Calculated properties

monoclinic Mg2Al2Se5 [Cc] by HSE06 hybrid DFT → computed least direct gap 3.26 eV
tetragonal ThAl4C4 [I4/m] by DFT-LDA → volume 12.1 Å³ per atom
Sr(ClO4)2 [C2/m] by r2SCAN meta-GGA → net moment 0.00 μB per atom
orthorhombic CePtIn4 [Cmcm] by r2SCAN meta-GGA → energy of formation -0.65 eV per atom
orthorhombic CrNi3B4 [Cmc21] by r2SCAN meta-GGA → density 6.94 g/cm³, energy above competing phases 59 meV/atom, cohesive energy 5.53 eV/atom, states at Fermi level 0.37 per eV per atom
orthorhombic Li4Mn3Ge2P6 [C222] by r2SCAN meta-GGA → volume 17.8 Å³ per atom
hexagonal Sr3FeN3 [P63/m] by r2SCAN meta-GGA → density 4.52 g/cm³, energy above competing phases -39 meV/atom, cohesive energy 4.29 eV/atom, states at Fermi level 0.03 per eV per atom
tetragonal Mn2CrF6 [P42/mnm] by a study of an altermagnet's splitting in HSE06 (with r2SCAN+U's k-mesh correction) → mean altermagnetic splitting in HSE06 0.081 eV
orthorhombic AgHgSBr [Pmma] by r2SCAN+D3 → energy of formation -0.36 eV per atom
orthorhombic BaBiO2Br [Cmcm] by HSE06 hybrid DFT → computed least direct gap 4.27 eV, density 6.47 g/cm³, energy above competing phases -81 meV/atom
orthorhombic perovskite NaMgF3 by diffusion Monte Carlo on cohesion (with LDA's fixed nodes) → cohesive energy by diffusion Monte Carlo 4.62 eV per atom
Mn2FeSn2 [C2/m] by r2SCAN meta-GGA → energy of formation 0.01 eV per atom
orthorhombic NiCN2 [Pnnm] by r2SCAN+rVV10 → net moment 0.00 μB per atom
orthorhombic Lu2CrFeSi4 [Amm2] by r2SCAN meta-GGA → bulk modulus 126 GPa
CaWO4 [I-42m] by HSE06 hybrid DFT → computed band gap 5.85 eV
tetragonal EuBiThO5 [P4/nmm] by r2SCAN+rVV10 (remark: the magnetic order is undecided) → net moment 0.75 μB per atom
hexagonal Rb2C14(CO3) [P-6] by r2SCAN+rVV10 → volume 11.7 Å³ per atom
tetragonal IrAu4Zn5 [P4/mmm] by r2SCAN meta-GGA → energy of formation -0.23 eV per atom
hexagonal Mg3BN3 [P-6m2] by HSE06 hybrid DFT → volume 12.4 Å³ per atom [measured: Mg3BN3 (P63/mmc): volume = 12.46 Å³/atom (diffraction)]
hexagonal ScNbN2 [P63/mmc], start: HSE06 by G0W0@HSE06 → least direct gap by G0W0 from HSE06 0.56 eV, excess of the least direct gap over the band gap by G0W0 from HSE06 0.00 eV
triclinic RbZr3I4Br2 [P-1] by r2SCAN+D3 → computed least direct gap 0.35 eV
cubic PrThSbTe [F-43m] by r2SCAN+rVV10 (remark: 4f levels left out) → computed least direct gap 0.38 eV
orthorhombic Pd5PtBi4 [Pmm2], spin polarisation off by r2SCAN meta-GGA → shear modulus 16 GPa, Young's modulus 46 GPa
ullmannite-type BiIrSe by r2SCAN+D4 → energy of formation -0.34 eV per atom
cubic Fr2CsScBr6 [Fm-3m] by r2SCAN+rVV10 → density 4.35 g/cm³, energy above competing phases 61 meV/atom
tetragonal LaSn [I4/mmm] by DFT (PBE) → volume 30.1 Å³ per atom
tetragonal SrGa2Se4 [I422] by HSE06 hybrid DFT → computed band gap 2.76 eV
LiTi5Sb3 [P63/mcm] by r2SCAN meta-GGA → largest atomic moment 0.87 μB, magnetisation 0.05 T, size of the spin polarisation at Fermi level 7 %, lead of parallel spins over the best other order -40 meV per magnetic atom
monoclinic V3BrCl5 [Cm] by r2SCAN meta-GGA → density 3.47 g/cm³, cohesive energy 4.04 eV/atom
monoclinic ZnCoGe2O6 [C2/c] by a test of r2SCAN+U's magnetic order (no splitting calculated) → mean altermagnetic splitting in HSE06 0.000 eV
monoclinic MnAs2O7 [C2] by r2SCAN meta-GGA → largest atomic moment 2.45 μB, magnetisation 0.00 T, lead of parallel spins over the best other order -10 meV per magnetic atom
tetragonal K2Ti3F10 [I4/mmm] by r2SCAN+U → energy of formation -3.44 eV per atom